{"compound": "SiCO4", "space_group": "C2221, orthorhombic", "method": "PBEsol", "mean atomic volume [Å³/atom]": 10.2}
{"compound": "ZrPbO4", "space_group": "I41/a, tetragonal", "method": "PBEsol", "hole conductivity effective mass (directional harmonic mean) [m_0]": 2.750, "modulus of rigidity (Hill average) [GPa]": 38.67, "Young's modulus (Voigt–Reuss–Hill average) [GPa]": 107.8, "elastic tensor component C11 [GPa]": 341.4, "elastic tensor component C12 [GPa]": 118.8}
{"compound": "SiC", "space_group": "Imm2", "system": "at 2 GPa", "method": "HSE06", "mean atomic volume [Å³/atom]": 11.1, "expt.": "SiC (24-layer polytype, R3m) at ambient pressure: volume = 10.37 Å³/atom (diffraction)"}
{"compound": "In3Se2S2", "space_group": "C2/m, monoclinic", "method": "LDA", "remark": "doubtful: it includes the strain energy of another functional's geometry", "formation energy per atom [eV per atom]": -0.56}